[MACE-MPA-0 (machine-learned potential)] TiGeSi₂O₈ [C2]: Debye characteristic temperature from elastic data = 410.7 K
[optB88-vdW] α-quartz GeO₂ [P3₂21]: atomic volume = 13.6 Å³ per atom [measured: volume = 13.54 Å³/atom (298 K, diffraction)]
[DFT-PBE] ordered Sc₀.₂₅Al₀.₅In₀.₂₅N [Cm]: volumetric mass density = 5.333 g/cc, mean nearest-neighbor separation = 2.100 Å, lattice parameter a = 10.19 Å, b lattice parameter = 3.084 Å, unit-cell edge length c = 5.431 Å, β (conventional cell) = 99.96 °
[DFT-PBEsol] lacunar spinel GaTa₄Se₈, (001) surface, 10.3 Å thick: electronic DOS in a window of about ±0.2 eV centered on the Fermi energy = 0.352 states/eV per atom
[HSE06@PBE] ZrSi₅C₆ [R3], neutral Zr on the Si site (Zr(Si)) (site 3 of 3), calculated in a cell of 24 atoms: calculated max. energy gap near E_F = 1.972 eV, calculated ε(lowest unoccupied) − ε(highest occupied) = 1.972 eV
[DFT-PBEsol] NbSi₂C₃ [P3m1], neutral vacant Si site (Va(Si)) (site 2 of 2), 24 atoms per supercell, pure elements as reference: formation energy E_f = 5.31 eV
[DFT-PBEsol] SnGe₂Se₃ [P3m1]: E_form = -0.31 eV per atom
[LAK] ordered SnS₁.₅Se₀.₅ [Imm2], (110) surface, 15.7 Å thick (remark: doubtful: it includes the strain energy of another functional's geometry): E_surf = 0.32 J m⁻²
[DFT-PBEsol] RhBi, slab cut parallel to the (101̄0) plane, around 7 angstroms thick, outermost bismuth swapped out for magnesium: work function Φ = 3.89 eV
[MEAM (force field)] LiMg₃ [Fm3̄m]: bulk elastic modulus = 30 GPa
[r²SCAN+SOC] HfNbW₂C₃ [R3m], neutral native C interstitial (Cᵢ), 28 atoms per supercell, pure elements as reference (remark: doubtful: it includes the strain energy of another functional's geometry): formation energy E_f = -0.22 eV
[DFT-PBE] Ti₈Mn₄Be₃Os [Pm3̄m]: electronic DOS in a window of about ±0.4 eV centered on the Fermi energy = 0.729 states/eV per atom, isotropic shear modulus μ (Hill approximation) = 56.57 GPa, Young's modulus (Voigt–Reuss–Hill average) = 152.3 GPa, ΔH_mix relative to Ti₂MnOs (Fm3̄m) and Ti₂MnBe (Fm3̄m) = 14.33 meV/atom, Poisson's ratio (Voigt–Reuss–Hill average) = 0.346, longitudinal wave velocity of the polycrystalline aggregate = 6.144 km s⁻¹
[revPBE] In2Ga3AlN6 [P3m1] (remark: doubtful: it includes the strain energy of another functional's geometry): E_form = -0.17 eV per atom
[PET-OMat-S (machine-learned potential)] Li₂Ga₂AlSn [Cm]: E_form = -0.19 eV per atom
[DFT (LDA)] diamond-cubic Ge: longitudinal wave velocity of the polycrystalline aggregate = 5.138 km s⁻¹, transverse acoustic velocity v_T in polycrystalline form = 3.153 km s⁻¹, Debye characteristic temperature from elastic data = 370.6 K [measured: longitudinal speed of sound = 5400 m/s (low frequency), transverse speed of sound = 3.26 km/s, Debye temperature = 366 K (cubic, 300 K)]
[GFN1-xTB (tight binding)] Si3C [P-4m2]: electronic DOS in a window of about ±0.4 eV centered on the Fermi energy = 0.111 states/eV per atom
[DFT-r2SCAN] Ti₂HfCN₂ [P3m1], neutral interstitial B atom (Bᵢ), calculated in a cell of 24 atoms: maximum displacement of a host atom from its unrelaxed position = 0.519 Å
[DFT-PBEsol] ordered Ga₀.₅Al₀.₅N [P3m1], neutral interstitial Li atom (Liᵢ), 36 atoms per supercell, pure elements as reference (remark: doubtful: it includes the strain energy of another functional's geometry): formation energy E_f = 2.95 eV
[PBE+D3(BJ)] SbTaS₂Se₂ [P6̄m2]: lattice parameter a = 3.488 Å, unit-cell edge length c = 12.42 Å
[AM05] ZrTa₃C₄ [Pm3̄m], neutral vacant C site (Va(C)) (next to 6 Ta), calculated in a cell of 32 atoms: electronic DOS in a window of about ±0.4 eV centered on the Fermi energy = 0.295 states/eV per atom
[optB88-vdW] Ti₅Te₄ [I4/m], (001) surface, 3.7 Å thick: electron affinity = 4.01 eV
[DFT-r2SCAN] LaAlRu [Imma] (remark: doubtful: it includes the strain energy of another functional's geometry): ΔH_mix relative to LaRu₂ (Fd3̄m) and LaAl₂ (Fd3̄m) = -151.4 meV/atom
[DFT-PBE] VCoAg [Imm2], (100) surface, 4.5 Å film (remark: doubtful): calculated band gap = 0.00 eV
[rev-vdW-DF2] Mo2S2SeTe [P3m1], Cl substituting for Te, 1 in 4: calculated ε(lowest unoccupied) − ε(highest occupied) = 0.000 eV